Simulation summary

Substitutional Sb on the W site in ordered W₀.₅Mo₀.₅SSe [P-6m2] (25% Sb) was studied in DFT-LDA, where its computed gap between filled and empty levels equals 0.000 eV. Te₁₁Se [C2] was studied in DFT (PBEsol), where its energy of formation equals 0.00 eV per atom. A 2D form of PbSnS₂ [Amm2] (3 layers) was studied in DFT-LDA, where its computed band gap equals 0.31 eV. Experiment gives bulk PbSnS2 (Pnma) an optical gap of 1.05 eV. Within PET-MAD-S 1.6 (machine-learned potential), B19 WIr (001) [Pmma] (4.9 Å film) is found to have a surface energy of 2.71 J/m². Substitutional Hf on the W site (3-fold site) in Ti₃W₃Al₂C₄ [P-3m1] (11.1% Hf) was studied in DFT-LDA, where its density of states within about 0.4 eV of the Fermi level equals 0.385 states/eV per atom. Within DFT (PBEsol), Ba6SnSiO10 [I-42m] is found to have a density of 6.086 g/cm³, a mean distance to the nearest neighbour of 2.172 Å, a lattice constant a of 7.230 Å, a lattice constant c of 11.80 Å, a mean distance from Si to its 4 nearest neighbours of 1.661 Å and a mean distance from Sn to its 4 nearest neighbours of 1.937 Å. SnPtS₄ (110) [Imma] (5.1 Å film) was studied in DFT (PBEsol), where its electron affinity equals 5.32 eV. ordered Sn₀.₅Ge₀.₅O₂ (010) [P2₁/c] (7.0 Å film) was studied in DFT (PBE), where its ionization potential equals 8.03 eV. Within PBE0@PBE, ordered Mg₀.₅Zn₀.₅Se (10-10) [P6₃mc] (10.8 Å film) is found to have an ionization potential of 6.86 eV. A 2D form of iron thiophosphate (FePS₃) was studied in vdW-DF2, where its net moment equals 0.80 μB per atom. Within DFT (PBE), NaLi₂N₃O₆ [Imm2] is found to have a density of 2.046 g/cm³, a mean distance to the nearest neighbour of 1.524 Å, a lattice constant a of 5.216 Å, a lattice constant b of 10.19 Å, a lattice constant c of 5.341 Å and a mean distance from Na to its 7 nearest neighbours of 2.454 Å. Within revTPSS, In3AlSb2As2 [C2] is found to have a computed widest gap near the Fermi level of 0.234 eV and a computed gap between filled and empty levels of 0.234 eV. monoclinic Nb₆C₅ (110) (13.5 Å film) was studied in DFT (PBEsol), where its work function equals 3.36 eV. α-Bi₂Pd [C2/m] was studied in DFT (PBE), where its shortest distance between two atoms equals 2.882 Å. Within DFT (PBEsol), a (0001)-oriented surface of titanium (Ti) [P6/mmm] (15.8 Å film) is found to have a work function of 3.74 eV. When Ti (P63/mmc) is measured, the work function is 4.45 eV ((0001) face). Within rSCAN, MoReSe₄ [Cm] (remark: doubtful: it includes the strain energy of another functional's geometry) is found to have an energy of formation of -0.45 eV per atom.